Q: What does PET-MAD-S 1.6 (machine-learned potential) give for Hf2ZrSnH8 in R-3m (2 + 2 superlattice)?
A: The E_form is -0.25 eV per atom.

Q: What does MACE-MPA-0 (machine-learned potential) give for Ir2Pd3 in Immm?
A: The E_form is 0.15 eV per atom.

Q: What does PBE give for cubic lanthanum aluminium oxide?
A: The E_form is -3.31 eV per atom.
Experimentally, LaAlO3 (perovskite, R-3c) has a formation enthalpy of -1801.6 kJ/mol (298 K).

Task: estimate the PBE+D3(BJ) result for ZrSnS2SeTe in P3m1 (1 + 1 superlattice).
Answer: E_form -0.85 eV per atom

Q: What does PBE give for ordered Mg0.25Zn0.25Cd0.5Se in Pc (2 + 2 superlattice)?
A: The E_form is -0.79 eV per atom.

Q: What does LDA give for ordered Cd0.25Hg0.25Zn0.5S0.5Se0.5 in P3m1 (2 + 2 superlattice) (remark: doubtful: it includes the strain energy of another functional's geometry)?
A: The E_form is -0.57 eV per atom.

Q: What does PBEsol give for PdPtSi2 in Pmn21 (2 + 2 superlattice)?
A: The E_form is -0.69 eV per atom.

Task: estimate the PW91 result for ordered HfGe0.5Si0.5S in P-4m2 (remark: doubtful: it includes the strain energy of another functional's geometry).
Answer: E_form -1.09 eV per atom

Q: What does PET-OMat-S (machine-learned potential) give for Na3As-type trisodium phosphide?
A: The E_form is -0.35 eV per atom.
Measurements on Na3P (P63/mmc) find a formation enthalpy of -32 kcal/mol, or -0.347 eV/atom (Na3As type).

Q: What does PBE give for TaAsP in P2/c (2 + 2 superlattice)?
A: The E_form is -0.57 eV per atom.

Q: What does PET-MAD-S 1.6 (machine-learned potential) give for Ge2NbSiC2Sn2 in P3m1 (2 + 2 superlattice)?
A: The E_form is 0.49 eV per atom.

Q: What does LDA give for a sheet of NbSe2?
A: The E_form is -0.81 eV per atom.

Q: What does LDA give for Co2Sb2PS in Pm?
A: The E_form is -0.40 eV per atom.

Q: What does LAK give for Heusler LiAg2Sn in Fm-3m (remark: doubtful: it includes the strain energy of another functional's geometry)?
A: The E_form is -0.04 eV per atom.

Q: What does PBE+D3(BJ) give for ordered Hf0.5Zr0.5SnS3Se in P3m1 (1 + 1 superlattice)?
A: The E_form is -1.02 eV per atom.

Task: estimate the PBE result for ordered In0.25Ga0.75As0.5P0.5 in Pm (remark: doubtful: it includes the strain energy of another functional's geometry).
Answer: E_form -0.31 eV per atom

Q: What does MACE-MPA-0 (machine-learned potential) give for RuCoNi in P3m1?
A: The E_form is 0.16 eV per atom.

Task: estimate the PET-OMat-S+D3(BJ) (machine-learned potential) result for ordered Cd0.25Zn0.75S0.5Te0.5 in P3m1.
Answer: E_form -0.49 eV per atom

Q: What does rev-vdW-DF2 give for ordered Hf0.25Zr0.25Ti0.5Ge in Pmm2 (2 + 2 superlattice)?
A: The E_form is -0.49 eV per atom.

Task: estimate the PBEsol result for ordered Ta0.5Nb0.5As0.5P0.5 in Pmm2 (4 + 4 superlattice).
Answer: E_form -0.86 eV per atom

Q: What does PBEsol give for ordered MgTe0.5Se0.5 in P4/mmm (3 + 3 superlattice)?
A: The E_form is -1.05 eV per atom.

Task: estimate the PET-OMat-S+D3(BJ) (machine-learned potential) result for SbAsS2I2 in P21/m (2 + 2 superlattice).
Answer: E_form -0.45 eV per atom

Q: What does RPBE give for fct PtFe (remark: doubtful: it includes the strain energy of another functional's geometry)?
A: The E_form is -0.25 eV per atom.
Experimentally, it has a formation enthalpy of -45.9 kJ/mol, or -0.238 eV per atom (give or take 0.02).

Task: estimate the LDA result for a sheet of PtSeTe.
Answer: E_form -0.23 eV per atom